[PBE+D3(BJ)] MnBi2Te4 (space group R-3m, #166), under uniaxial strain of -1.5% in the [11-20] direction: lattice constant c = 40.58 Å, density = 7.697 g/cm³, mean distance to the nearest neighbour = 2.964 Å, shortest distance from Te to its first shell of neighbours = 2.872 Å, longest distance from Te to its first shell of neighbours = 3.043 Å, mean transverse strain = 0.482 % [expt.: unstrained MnBi2Te4 (R-3m): a = 4.309, c = 40.679 Å (10 K, neutron powder diffraction)]
[r2SCAN+D3(BJ)] MoReS2Se2 (space group P-6m2, #187), +1.5% equibiaxial strain in (0001): lattice constant a = 3.242 Å, lattice constant c = 12.53 Å, density = 7.340 g/cm³, mean distance to the nearest neighbour = 2.467 Å, shortest distance from S to its first shell of neighbours = 2.419 Å, longest distance from S to its first shell of neighbours = 2.419 Å